Computed values

B2 MgLa | r²SCAN | volume 32 Å³/atom [measured: volume = 31.17 Å³/atom (diffraction)]
TiNb2Ru5Ge2 in R-3m | r²SCAN | formation energy -0.5 eV/atom
lone Sn in HfO2 at Δμ(O) = −2 eV | HSE06 | depth of the first electron 0.812 eV | optical depth of the first electron 2.05 eV | correlation energy U -0.352 eV | binding energy 0.000 eV
ThCr2Si2-type SrCo2Si2 in I4/mmm | PBE | volume 17 Å³/atom
Ni2SrSi2 in I4/mmm | r²SCAN | magnetic moment 0.0 μB/atom
HfMg2B4(0001) slab in R-3m | r²SCAN | work function 4.3 eV
RhSc3O6 in R-3 | r²SCAN | calculated band gap 2.3 eV
TaLaO2F4 in P6_3/m | r2SCAN+rVV10 | magnetic moment 0.0 μB/atom
ordered Ba0.5Sr0.5Cu(0001) slab in P6_3mc | r2SCAN+rVV10 | surface energy 0.3 J/m2
orthorhombic InAgS2 | r²SCAN | density 4.83 g/cm³ | energy above competing phases -31 meV/atom | cohesive energy 3.37 eV/atom [measured: InAgS2 (chalcopyrite, I-42d): density = 5 g/cm³ (X-ray)]
BaLa2Al2Si2 in Immm | r²SCAN | volume 28 Å³/atom
TiBeCs2O4 in F-43m | r²SCAN | volume 16 Å³/atom
Ga5CuSe8 in P-42m | HSE06 | calculated band gap 1.5 eV
Ni2ZrAl in P63/mmc | r²SCAN | volume 14 Å³/atom
Cs2CF6 in P-4 | r²SCAN | formation energy -2.4 eV/atom
Ni2LaBaC4 in Amm2 | r²SCAN | magnetic moment 0.0 μB/atom
Rh3Te8(001) slab in P2/m | PET-MAD, on a structure that it relaxed and DFT didn't | adsorption energy of H by a learned potential, which relaxed the structure 0.32 eV | adsorption energy of CO by a learned potential, which relaxed the structure -0.04 eV | adsorption energy of H less that of CO by a learned potential, which relaxed the structure 0.36 eV
10^20.17 cm⁻³ Ga-doped germanium grown at a temperature of 700 °C | VASP (PBEsol with hybrid band edges) (remark: in holes, at the solubility limit) | log10 of the doping limit per cm³ 20.49
ReGa in P4/nmm, (001) surface | PBE | surface energy 1.2 J/m2
KHF2 in Pnnm | r2SCAN+rVV10 | energy above competing phases 30 meV/atom
CuGaO2, doped with 10^20.48 cm⁻³ Zn, grown at 1080 °C with anion share 0.75 and copper share 0.5 | Our DFT code (r2SCAN) | log10 of the holes per cm³ 20.07 | log10 of the compensating charge per cm³ 15.79
InZnIO6(110) slab in P4_2nm, against: SiC | band alignment (HSE06, as a correction to r2SCAN+rVV10) | barrier for electrons from cubic SiC by HSE06 -2.61 eV | barrier for holes from cubic SiC by HSE06 2.83 eV | limiting barrier from cubic SiC by HSE06 -2.61 eV
SnGe2O6 in P42/mnm | r2SCAN+rVV10 | bulk modulus 241 GPa
SrSF in I4/mmm, (001) surface | r²SCAN | surface energy 1.0 J/m2